Calculated properties

WNb (space group P42/mmc, #131) | r²SCAN+SOC | atomic volume 17.1 Å³ per atom
ZnCoB (space group P4/nmm, #129) | PBEsol | formation energy -0.11 eV per atom
Li3BaSr2P3 (space group R32, #155) | GAM | atomic volume 24.1 Å³ per atom
BaLaCoO4 (space group I4mm) | PBEsol+SOC | net magnetic moment μ 0.36 μB/atom
SrLaAuSTe2 (space group Cmcm, #63), (001) in-plane biaxial strain of +0.8% | HISS | calculated minimum direct band gap 1.706 eV
tungsten triselenide (WSe3) (space group Pm-3m, #221) | PBEsol | maximum zone-centre phonon frequency ω_max of the modelled cell 313.5 cm^-1
HfPdNi2Ge2 (space group P4mm, #99) | r2SCAN (remark: doubtful) | unscreened plasma frequency along c 2.788 eV
Sc2AlSi2 (space group Immm, #71) | MACE-MPA-0 (machine-learned potential) | atomic volume 17.5 Å³ per atom
MgCd2Se2Te (space group Imm2, #44) | r2SCAN | maximum zone-centre phonon frequency ω_max of the modelled cell 281.0 cm^-1
Mg3CdZn2Se6 (space group P3m1, #156) | WC | CBM effective mass 0.13 mₑ
cuprous aluminum tetrabromide (CuAlBr4) (space group I-4, #82) | PET-MAD-S 1.6 (machine-learned potential) | C44 12.77 GPa | VRH Poisson's ratio 0.221 | polycrystalline longitudinal elastic wave velocity v_l 2.403 km/s | transverse wave speed c_T in a polycrystalline solid 1.437 km/s | elastic Debye temperature θ_D 153.2 K
GaAl2N3 (space group P-3m1, #164) | DSH | calculated minimum direct band gap 6.149 eV [measured: GaAl2N3 (alloy, P63mc): band gap 4.87 eV (film, optical transmittance and reflectance)]
V3Re (space group Fm-3m, #225) | LDA | atomic volume 12.9 Å³ per atom
Ga3AsSb2 (space group Cmc21, #36) | PET-OMat-S (machine-learned potential) | atomic volume 27.9 Å³ per atom
Mg3Zr2 (space group R-3m, #166) | PET-MAD-S 1.6 (machine-learned potential) | atomic volume 23.3 Å³ per atom
L12 CrNi3 (space group Pm-3m, #221), +2% [001] uniaxial strain, lateral dimensions fixed | r2SCAN (remark: without LO-TO splitting) | highest-frequency Γ mode without LO–TO splitting 280 cm^-1